{"compound": "K₂Ba₂BiSb", "space_group": "P-4m2", "system": "-2.25% equibiaxial strain in (100)", "method": "DSH", "calculated E_g^dir [eV]": 1.913}
{"compound": "NbFeNiIn", "space_group": "Imm2", "method": "r²SCAN", "magnetic moment [μB per atom]": 0.51}
{"compound": "V₆In₂N", "space_group": "Fm-3m", "method": "PET-OMAD-S (machine-learned potential)", "E_form [eV per atom]": -0.29}
{"compound": "WMoO₆", "space_group": "R3m", "method": "MS2", "remark": "doubtful: it includes the strain energy of another functional's geometry", "E_form [eV per atom]": -1.98}
{"compound": "TiCuZn", "space_group": "P4mm", "system": "constrained to the TiRhZn lattice", "method": "HISS", "magnetic moment [μB per atom]": 0.45}
{"compound": "CaZnGeS₄", "space_group": "I-4", "method": "r²SCAN", "E_form [eV per atom]": -1.14}
{"compound": "K₃Sc₃TeSe₅", "space_group": "Cm", "method": "GGA-PBEsol", "K_0 [GPa]": 41}
{"compound": "WSTe", "space_group": "F-43m", "system": "constrained to the SnSTe lattice", "method": "GGA-PBEsol", "remark": "without LO-TO splitting", "highest optical phonon frequency at Γ [cm^-1]": 401}
{"compound": "monoclinic ZrO₂", "system": "ε_[010] = -3.6%, uniaxial", "method": "evGW0@r2SCAN", "calculated E_g^dir [eV]": 5.873, "experiment": "unstrained ZrO2 (monoclinic, P21/c): smallest direct gap 5.3 eV (electron energy loss spectroscopy)"}
{"compound": "Na₄AgCl₅", "space_group": "R-3m", "method": "PBEsol+D3", "volume [A^3/atom]": 21.1}
{"compound": "In₃Al₃PSb₅", "space_group": "P3m1", "system": "constrained to the In₃Al₃PAs₅ lattice", "method": "r²SCAN", "⟨d_NN⟩ [Å]": 2.480, "⟨d_NN⟩ (Sb site, 4-fold coordination) [Å]": 2.563}
{"compound": "Ti₂SiGe₃", "space_group": "C2", "method": "GGA-PBEsol", "intrinsic resistivity at 300 K [μΩ·cm]": 12.9}
{"compound": "Ba₃AlN₃", "space_group": "P6₃/m", "method": "r²SCAN", "calculated E_g^dir [eV]": 0.647}
{"compound": "Zr₂NiAs₄", "space_group": "P-4m2", "method": "OFR2", "E_form [eV per atom]": -0.87}
{"compound": "TiVS₄", "space_group": "P2/m", "method": "HSE06+D3(BJ)", "magnetic moment [μB per atom]": 0.17}
{"compound": "Ba₂CaTe₃", "space_group": "P-3m1", "method": "r²SCAN", "remark": "without LO-TO splitting", "highest optical phonon frequency at Γ [cm^-1]": 185}